[PBEsol] ZrAs₂ [#62], +4.5% biaxial strain parallel to (100): D(E) averaged from about 0.4 eV below to about 0.4 eV above E_F = 0.243 states/eV per atom
[WC] CoSi₂ [#139], P = 4 GPa: D(E) averaged from about 0.2 eV below to about 0.2 eV above E_F = 0.326 states/eV per atom, average v_F = 6.145 10⁵ m/s
[MACE-MPA-0 (machine-learned potential)] FeNbSb half-Heusler: heat of formation = -0.3 eV/atom
[PBE] B2 AgLa: volume = 28 Å³ per atom; vs lab value: volume = 26.58 Å³/atom (diffraction)
[r²SCAN] AlInCuMn [#99]: magnetization M = 0.8 μB per atom
[GFN1-xTB (tight binding)] GeSi₆C₇ [#160]: CBM effective mass = 0.52 m_0
[PBEsol] Sn3SiGe2 [Imm2], -1% biaxial strain in the (001) plane: calculated band gap = 0.0 eV
[PBEsol] rutile TiO₂ [#136], +3.6% biaxial strain parallel to (001): lowest optical phonon frequency at Γ (imaginary shown as negative) = -129.6 cm^-1, average high-frequency dielectric constant = 7.722, orientationally averaged refractive index in the long-wavelength limit = 2.779; vs lab value: unstrained TiO2 (rutile, P42/mnm): electronic permittivity = 7.37 (weighted mean over directions), refractive index = 2.7 (pigment)